Simulation summary

When F substituting for O (site 1 of 6) in HfZr3O8 (Pmm2) (3.12% F) is calculated with PBE, the lattice parameter a is 3.619 Å, the b-axis lattice constant is 7.279 Å, the c-axis lattice parameter is 5.255 Å, the average distance from the dopant site to its 2 nearest neighbors is 2.206 Å and the volumetric strain based on volume per atom is 0.263 %. We ran PBE on ordered Ga0.2Al0.8As (Imm2) and found that its electron effective mass m* is 0.09 m_e. When AsLaLuO8Ta (Cm) is calculated with revPBE, the cell volume per atom is 13 Å³/atom. We ran PBEsol on the (110) surface of BaWO4 (I41/amd) (8.5 Å film) and found that its ionization potential is 7.2 eV. When Sn3Se2Te (Immm) is calculated with r2SCAN, the cell volume per atom is 29 Å³/atom. When Fe9GdTh2 (R3m) is calculated with PBEsol, the cell volume per atom is 15 Å³/atom. When P_S (site 3 of 4) in S2SeSn2Te (P3m1) (1-in-12 replacement) is calculated with optB86b-vdW, the D(E) averaged from about 0.4 eV below to about 0.4 eV above EF is 0.265 states/eV per atom. When Au_Pt in Al2CuPt (P4mm) (1-in-8 replacement) is calculated with r2SCAN, the substitution energy is 1.1 eV. When CHf2N2Nb (Pmm2) is calculated with PET-OMat-S (machine-learned potential), the bulk modulus B is 252 GPa. We ran HSE06@PBE on a (010)-oriented Si5Sn surface (Imm2) (H-passivated thin film, t = 5.9 Å) and found that its calculated min. direct gap is 1.797 eV. When Hf5C2N3 (R-3m) is calculated with PBE, the ΔEf is -1.5 eV/atom. When a (110)-oriented zinc-blende cadmium sulphide surface (F-43m) (8.4 Å slab) is calculated with HSE06@PBE, the calculated min. direct gap is 2.528 eV. Experimentally, bulk CdS (F-43m) has a band gap of 2.5 eV. We ran r²SCAN+D3(BJ) on neutral v_Cd (site 1 of 2) in CdMgO3Zn (P3m1) (36-atom host supercell) and found that its total magnetic moment per cell is 1.985 Bohr magnetons and its largest local magnetic moment (spin contribution) is 0.520 Bohr magnetons. When Al4As3GaSb2 (R3m) is calculated with MACE-MPA-0 (machine-learned potential), the ΔEf is -0.3 eV/atom. When Y2O3 (yttria) (P-42_1c) is calculated with PBEsol, the lattice parameter a is 7.729 Å, the c-axis lattice parameter is 5.871 Å, the mass per unit volume is 4.276 g cm⁻³, the mean nearest-neighbour distance is 2.154 Å and the separation of the closest pair of atoms is 2.149 Å. In the lab, Y2O3 (bcc, Ia-3) shows a density of 5.03 g/cm³. When a (100)-oriented CuNbO3 surface (C2/m) (10.2 Å slab) is calculated with AM05, the calculated band gap Eg is 1.5 eV. Measurements on bulk CuNbO3 (phase not stated) find a band gap of 2.0 eV (approximate). When neutral v_Te in a sheet of InTe (indium monotelluride) (36-atom host supercell) is calculated with PBE0@PBE, the calculated widest band gap in the vicinity of the Fermi level is 1.771 eV and the calculated highest occupied to lowest unoccupied eigenvalue gap is 1.771 eV. When neutral H_i in ordered Ge0.75Si0.25 (P-6m2) (32-atom host supercell, Si-rich regime) is calculated with PBEsol, the formation energy E_f is 1.4 eV. When a slab model of the (001) surface of SnO2 (stannic oxide) (thickness ≈ 8 Å, Si substituted for the outermost Sn) is calculated with HSE06, the ionization potential is 9.0 eV. We ran HSEsol on a (11-20)-oriented Al2NP surface (P3m1) (3.5 Å slab) and found that its calculated min. direct gap is 3.647 eV. When Zr substituting for Nb in D022 NbAl3 (I4/mmm) (1 in 9) is calculated with PBEsol, the substitution energy is -0.1 eV. When neutral Li_Sn (next to 13 Li and 1 Sn) in Li7Sn2 (Cmmm) (36-atom host supercell) is calculated with PBE, the D(E) averaged from about 0.4 eV below to about 0.4 eV above EF is 0.229 states/eV per atom. We ran PET-OMAD-S (machine-learned potential) on a neutral P-on-Mo antisite in MoNiP (P-62m) (27-atom cell, from the pure elements) and found that its formation energy E_f is 2.2 eV. When As substituting for Si in NiSi2 (Fm-3m) (1 in 16) is calculated with PBE, the substitution energy is 0.8 eV. We ran PBEsol on neutral antisite vanadium on the niobium sublattice (site 2 of 2) in Nb4Se8V (P6_3/mmc) (26-atom host supercell) and found that its D(E) averaged from about 0.4 eV below to about 0.4 eV above EF is 0.427 states/eV per atom, its near-EF spin polarization is 29.04 %, its total magnetic moment per cell is 3.328 Bohr magnetons and its largest local magnetic moment (spin contribution) is 1.565 Bohr magnetons. We ran LDA on HgSSeZn (R3m) (remark: without LO-TO splitting) and found that its ω_max(Γ) is 314 cm-1. When a slab model of the (001) surface of Fe (iron) (thickness ≈ 8 Å) is calculated with PBEsol (remark: doubtful: the cells may be in different spin or electronic states, so their differences needn't come from the stated change), the E_vac − EF is 5.0 eV. When a sheet of CdSnS2 (R3m) (3 layers) is calculated with PBE+D3(BJ), the cleaving energy is 0.4 J/m2. When a (10-10)-oriented wurtzite indium(III) arsenide surface (P6_3mc) (3.7 Å slab) is calculated with PBEsol, the EA is 3.7 eV. When InAs (F-43m) is measured, the electron affinity is 4.9 eV. We ran PBE+D3 on a freestanding sheet of Sb2Se3 (antimony triselenide) (Pnma) (2-layer stack) and found that its calculated band gap Eg is 0.7 eV. When bulk Sb2Se3 (orthorhombic, Pnma) is measured, the band gap is 1.2 eV (0 K, approximate). We ran PBE+D3(BJ) on N_Si (next to 1 C) in CSi7 (P-43m) (1-in-28 replacement) and found that its D(E) averaged from about 0.4 eV below to about 0.4 eV above EF is 0.136 states/eV per atom. When WMo3S8 (Pm) is calculated with PBE (remark: doubtful: it includes the strain energy of another functional's geometry), the ΔEf is -0.9 eV/atom.